Computed values

LuAuIn [P31m]
functional: r²SCAN
unit-cell parameter a: 7.675 Å
unit-cell parameter c: 3.844 Å

CaSn2 [R-3m]
functional: r²SCAN
unit-cell parameter a: 4.486 Å
unit-cell parameter c: 31.86 Å

Ni3Si [Pm-3m]
functional: r²SCAN
unit-cell parameter a: 3.466 Å
calculated density: 8.141 g/cm3
average distance from each atom to its closest neighbor: 2.451 Å
avg. distance from Si to its 12 NNs: 2.451 Å
observed: a = 3.504 Å (Cu3Au type), density = 7.87 g/cm³ (cubic, calculated from X-ray lattice constants)

Pt2Si3 [P63/mmc], gold substitutional on silicon (Au_{Si}) (4-fold site), substitution level 1/18
functional: r²SCAN
unit-cell parameter a: 3.908 Å
unit-cell parameter c: 12.17 Å
average of the 4 shortest interatomic distances from the doping site: 2.746 Å
per-atom volume change ΔV/V_0: 1.187 %

Nb2Pd [Fmmm]
functional: r²SCAN
unit-cell parameter a: 3.602 Å
length of lattice vector b: 4.278 Å
unit-cell parameter c: 13.07 Å

Pd5Au2Ag [Pbam], copper substitutional on silver (Cu_{Ag}), substitution level 1/4
functional: r²SCAN
unit-cell parameter a: 5.633 Å
length of lattice vector b: 11.26 Å
unit-cell parameter c: 3.947 Å
average of the 12 shortest interatomic distances from the doping site: 2.776 Å
per-atom volume change ΔV/V_0: -0.984 %

GdVO4 [I41/amd], hafnium substitutional on gadolinium (Hf_{Gd}), substitution level 1/6
functional: GGA-PBEsol
unit-cell parameter a: 7.111 Å
unit-cell parameter c: 6.256 Å
average of the 8 shortest interatomic distances from the doping site: 2.236 Å
per-atom volume change ΔV/V_0: -2.683 %

Bi3Sb3S2Te7 [P1], arsenic substitutional on tellurium (As_{Te}) (site 1 of 7), substitution level 1/14
functional: rVV10
unit-cell parameter a: 4.318 Å
length of lattice vector b: 10.32 Å
unit-cell parameter c: 11.56 Å
average of the 6 shortest interatomic distances from the doping site: 3.104 Å
per-atom volume change ΔV/V_0: -1.570 %

AlN [R3m], phosphorus substitutional on nitrogen (P_{N}) (site 2 of 5), substitution level 1/35
functional: HSE06
unit-cell parameter a: 3.113 Å
unit-cell parameter c: 37.88 Å
average of the 4 shortest interatomic distances from the doping site: 2.196 Å
per-atom volume change ΔV/V_0: 1.978 %

Hf3Co3Ga [Cmcm]
functional: r²SCAN
unit-cell parameter a: 3.954 Å
length of lattice vector b: 9.084 Å
unit-cell parameter c: 12.05 Å

ScZr9In2 [P4/mmm]
functional: r²SCAN
unit-cell parameter a: 4.489 Å
unit-cell parameter c: 13.53 Å

KCdN3O6 [R3]
functional: r²SCAN
unit-cell parameter a: 7.583 Å
unit-cell parameter c: 9.042 Å
observed: a = 7.589 Å (295 K, X-ray powder diffraction)

Ru2IrSi3 [P4/mmm]
functional: r²SCAN
unit-cell parameter a: 2.957 Å
unit-cell parameter c: 8.698 Å
calculated density: 10.45 g/cm3
average distance from each atom to its closest neighbor: 2.533 Å
min. internuclear distance: 2.522 Å

Sc8C5 [C2/m], hafnium substitutional on scandium (Hf_{Sc}) (site 2 of 3), substitution level 1/16
functional: r²SCAN
unit-cell parameter a: 11.11 Å
length of lattice vector b: 6.599 Å
unit-cell parameter c: 7.938 Å
average of the 3 shortest interatomic distances from the doping site: 2.155 Å
per-atom volume change ΔV/V_0: -0.429 %

Ag4SnSe5 [I4/m]
functional: r²SCAN
unit-cell parameter a: 8.884 Å
unit-cell parameter c: 5.523 Å
calculated density: 7.200 g/cm3
average distance from each atom to its closest neighbor: 2.687 Å
min. internuclear distance: 2.678 Å

delafossite YCuO2 [R-3m]
functional: GGA-PBEsol
unit-cell parameter a: 3.514 Å
unit-cell parameter c: 16.89 Å
calculated density: 5.087 g/cm3
average distance from each atom to its closest neighbor: 1.917 Å
min. internuclear distance: 1.800 Å
observed: a = 3.533, c = 17.136 Å (delafossite)

In4Ga4SeTe7 [Pm]
functional: r2SCAN+D3(BJ)
unit-cell parameter a: 7.184 Å
length of lattice vector b: 4.152 Å
unit-cell parameter c: 17.40 Å

AlGe13C2 [Cm], middle dopant–dopant configuration
functional: r²SCAN
unit-cell parameter a: 12.69 Å
length of lattice vector b: 14.93 Å
unit-cell parameter c: 9.184 Å
d_min(Al–Al): 3.202 Å

Ca2CoNi3As4 [C222], manganese substitutional on nickel (Mn_{Ni}) (4-fold site), substitution level 1/9
functional: r²SCAN
unit-cell parameter a: 5.843 Å
length of lattice vector b: 5.819 Å
unit-cell parameter c: 9.744 Å
average of the 4 shortest interatomic distances from the doping site: 2.541 Å
per-atom volume change ΔV/V_0: 2.232 %

ZrTi2SnS8 [P2/m], antimony substitutional on tin (Sb_{Sn}), substitution level 1/4
functional: r2SCAN+D3(BJ)
unit-cell parameter a: 6.173 Å
length of lattice vector b: 3.537 Å
unit-cell parameter c: 11.62 Å
average of the 6 shortest interatomic distances from the doping site: 2.540 Å
per-atom volume change ΔV/V_0: 0.137 %

NbZn2Al [P4/mmm]
functional: r²SCAN
unit-cell parameter a: 3.891 Å
unit-cell parameter c: 3.970 Å

Sr2GdO4 [Pbam]
functional: GGA-PBEsol
unit-cell parameter a: 6.122 Å
length of lattice vector b: 10.05 Å
unit-cell parameter c: 3.566 Å
calculated density: 6.002 g/cm3
average distance from each atom to its closest neighbor: 2.297 Å
min. internuclear distance: 2.170 Å

ZrAlMoN3 [I4mm]
functional: r²SCAN
unit-cell parameter a: 3.061 Å
unit-cell parameter c: 13.14 Å

TaPtSe2Te2 [P-3m1], bismuth substitutional on selenium (Bi_{Se}), substitution level 1/8
functional: r2SCAN+rVV10
unit-cell parameter a: 3.738 Å
unit-cell parameter c: 12.22 Å
average of the 3 shortest interatomic distances from the doping site: 2.721 Å
per-atom volume change ΔV/V_0: 0.451 %

Y3Ir2Ga9 [C2/m]
functional: r²SCAN
unit-cell parameter a: 13.06 Å
length of lattice vector b: 9.432 Å
unit-cell parameter c: 4.233 Å

β-WSi2, ruthenium substitutional on silicon (Ru_{Si}), doped with 2.78% ruthenium
functional: r²SCAN
unit-cell parameter a: 4.621 Å
unit-cell parameter c: 6.541 Å
average of the 10 shortest interatomic distances from the doping site: 2.612 Å
per-atom volume change ΔV/V_0: 0.741 %

ordered Ba0.5Sr0.5Ge [Pmc21]
functional: r²SCAN
unit-cell parameter a: 4.232 Å
length of lattice vector b: 6.326 Å
unit-cell parameter c: 9.195 Å
calculated density: 4.994 g/cm3
average distance from each atom to its closest neighbor: 2.995 Å
min. internuclear distance: 2.628 Å

AgCu4Zn8 [C2/m]
functional: r²SCAN
unit-cell parameter a: 9.819 Å
length of lattice vector b: 8.462 Å
unit-cell parameter c: 4.981 Å

Ag4HgGe2S7 [Cc], oxygen substitutional on sulfur (O_{S}) (site 2 of 7), substitution level 1/14
functional: GGA-PBEsol
unit-cell parameter a: 17.29 Å
length of lattice vector b: 6.704 Å
unit-cell parameter c: 10.31 Å
average of the 4 shortest interatomic distances from the doping site: 2.187 Å
per-atom volume change ΔV/V_0: -2.799 %

gamma-WO3, sodium substitutional on tungsten (Na_{W}) (site 2 of 2), substitution level 1/8
functional: r²SCAN
unit-cell parameter a: 7.628 Å
length of lattice vector b: 7.539 Å
unit-cell parameter c: 10.61 Å
average of the 6 shortest interatomic distances from the doping site: 2.261 Å
per-atom volume change ΔV/V_0: 3.089 %

ordered Sn0.375Si0.625 [P-4m2], aluminum substitutional on tin (Al_{Sn}) (site 2 of 2), substitution level 1/12
functional: r²SCAN
unit-cell parameter a: 4.118 Å
unit-cell parameter c: 11.80 Å
average of the 4 shortest interatomic distances from the doping site: 2.457 Å
per-atom volume change ΔV/V_0: -1.097 %

Sc5Si3 [P63/mcm], nickel substitutional on silicon (Ni_{Si}), substitution level 1/12
functional: r²SCAN
unit-cell parameter a: 7.873 Å
unit-cell parameter c: 5.822 Å
average of the 11 shortest interatomic distances from the doping site: 2.923 Å
per-atom volume change ΔV/V_0: -0.331 %